| Compound | Space group | System | Theory | Remark | Result | measured |
|---|---|---|---|---|---|---|
| trigonal CoPt2Al intermetallic | P3m1 | at 10 GPa | DFT (r2SCAN) | - | density of states within about 0.2 eV of the Fermi level 0.538 states/eV per atom; mean Fermi velocity 4.858 10⁵ m/s; spin polarisation near the Fermi level -4.56 %; largest spin moment on one atom 1.550 μB | - |
| Pb2FeTaO6 | Fm-3m | at 4 GPa | DFT (PBEsol) | - | density of states within about 0.2 eV of the Fermi level 0.155 states/eV per atom; largest spin moment on one atom 3.927 μB | Pb2FeTaO6 (alloy, R3m) at ambient pressure: ordered moment = 3.08 μB (for Fe, 10 K, neutron powder diffraction) |
| NiAs-type nickel(II) sulfide | - | -1% uniaxial strain along [1-100] | DFT-LDA | - | density of states within about 0.2 eV of the Fermi level 0.599 states/eV per atom; energy relative to the unstrained cell 0.320 meV/atom; uniaxial stress, positive in tension -0.976 GPa | - |
| cubic LuNi4Sn intermetallic | F-43m | +1% biaxial strain in the (001) plane | PW91 | - | density of states within about 0.2 eV of the Fermi level 0.889 states/eV per atom | - |
| trigonal Co2PdSi6 (cobalt palladium silicide) | P-3m1 | on the lattice of Co2NiSi6 | DFT (PBEsol) | - | density of states within about 0.2 eV of the Fermi level 0.221 states/eV per atom | - |
| hexagonal TaVCo6 intermetallic | P-6m2 | - | MS2 | - | density of states within about 0.2 eV of the Fermi level 0.701 states/eV per atom | - |
| Ge | Ia-3 | - | DFT (PBEsol) | - | density of states within about 0.2 eV of the Fermi level 0.220 states/eV per atom | - |
| monoclinic NiIrGeSi | Pm | - | DFT (PBEsol) | - | density of states within about 0.2 eV of the Fermi level 0.267 states/eV per atom | - |
| Sn3SiGe2 | Imm2 | -1% biaxial strain in the (001) plane | DFT (r2SCAN) | doubtful | density of states within about 0.2 eV of the Fermi level 0.051 states/eV per atom | - |
| hexagonal ordered BaTiSe1.5Te1.5 | P-6m2 | - | DFT (PBE) | - | density of states within about 0.2 eV of the Fermi level 0.424 states/eV per atom | - |
| hexagonal TaMoS4 (tantalum molybdenum sulfide) | P-6m2 | +1% biaxial strain in the (0001) plane | DFT-LDA | - | density of states within about 0.2 eV of the Fermi level 0.400 states/eV per atom | - |
| tetragonal TaW2 intermetallic | I4/mmm | - | revPBE | - | density of states within about 0.2 eV of the Fermi level 0.401 states/eV per atom; mean Fermi velocity 7.349 10⁵ m/s | - |
| tetragonal AgCuAl4 intermetallic | P4/mmm | - | DFT (r2SCAN) | - | density of states within about 0.2 eV of the Fermi level 0.268 states/eV per atom | - |
| tetragonal LaNi2Ge2 (lanthanum nickel germanide) | I4/mmm | - | DFT (PBEsol) | - | density of states within about 0.2 eV of the Fermi level 0.823 states/eV per atom | - |
| trigonal Al2CdCGe | P3m1 | on the lattice of MgAl2CGe | WC | - | density of states within about 0.2 eV of the Fermi level 0.216 states/eV per atom | - |
| trigonal PtCoNiSi6 (platinum cobalt nickel silicide) | P3m1 | at 4.5 GPa | DFT (PBE) | - | density of states within about 0.2 eV of the Fermi level 0.184 states/eV per atom | - |
| ZrSnSe4 | P-4m2 | - | DFT-LDA | - | density of states within about 0.2 eV of the Fermi level 0.218 states/eV per atom | - |
| trigonal GaIn2As2Sb | P3m1 | on the lattice of In2GaP2Sb | r2SCAN+rVV10 | - | density of states within about 0.2 eV of the Fermi level 0.041 states/eV per atom | - |
| CrFeZn2 | P4/mmm | - | DFT (PBEsol) | not the ground state | density of states within about 0.2 eV of the Fermi level 0.788 states/eV per atom; mean Fermi velocity 2.316 10⁵ m/s; spin polarisation near the Fermi level -31.50 %; largest spin moment on one atom 2.802 μB | - |
| Ta3Nb2C5 | C2/m | - | vdW-DF | - | density of states within about 0.2 eV of the Fermi level 0.336 states/eV per atom | - |
| B2 AlIr | - | at 3 GPa | DFT (r2SCAN) | - | density of states within about 0.2 eV of the Fermi level 0.224 states/eV per atom; mean Fermi velocity 5.154 10⁵ m/s; melting point 2785 K | AlIr (Pm-3m) at ambient pressure: melting point = 2393 K (phase-diagram study by thermal analysis) |
| trigonal Pb5C3Ge2 | P3m1 | at 1.5 GPa | DFT (r2SCAN) | - | density of states within about 0.2 eV of the Fermi level 0.199 states/eV per atom | - |
| orthorhombic InSbTeSe | Ima2 | - | DFT-LDA | - | density of states within about 0.2 eV of the Fermi level 0.341 states/eV per atom | - |
| trigonal ReMoS3Se | P3m1 | -1% biaxial strain in the (0001) plane | optB88-vdW | - | density of states within about 0.2 eV of the Fermi level 0.367 states/eV per atom | - |
| Au2MnSnS4 | I-42m | - | SCAN | - | density of states within about 0.2 eV of the Fermi level 0.118 states/eV per atom; spin polarisation near the Fermi level 23.67 %; largest spin moment on one atom 4.203 μB | - |
| orthorhombic InBPAs | Pmm2 | - | LAK | - | density of states within about 0.2 eV of the Fermi level 0.013 states/eV per atom | - |
| fcc palladium | - | at 1.5 GPa | revTPSS | - | density of states within about 0.2 eV of the Fermi level 2.070 states/eV per atom; mean Fermi velocity 3.022 10⁵ m/s | - |
| orthorhombic Pt3Zn3Sn2 intermetallic | Pmm2 | +1% biaxial strain in the (010) plane | DFT (PBEsol) | - | density of states within about 0.2 eV of the Fermi level 0.359 states/eV per atom; mean in-plane stress, positive in tension 1.718 GPa | - |
| tetragonal Pb2ZrTaO6 (lead zirconium tantalum oxide) | P4/mmm | - | LAK | - | density of states within about 0.2 eV of the Fermi level 0.456 states/eV per atom | - |
| monoclinic Mo3FeN4 (molybdenum iron nitride) | P2/m | +1.5% uniaxial strain along [010] | RPBE | - | density of states within about 0.2 eV of the Fermi level 0.593 states/eV per atom; spin polarisation near the Fermi level -0.52 %; largest spin moment on one atom 2.785 μB | - |
| Li4CoAuIn2 | R3m | on the lattice of Li4CoCuIn2 | r2SCAN+rVV10 | - | density of states within about 0.2 eV of the Fermi level 0.462 states/eV per atom | - |
| hexagonal LaRh5 intermetallic | P6/mmm | - | DFT (PBEsol) | - | density of states within about 0.2 eV of the Fermi level 1.224 states/eV per atom | - |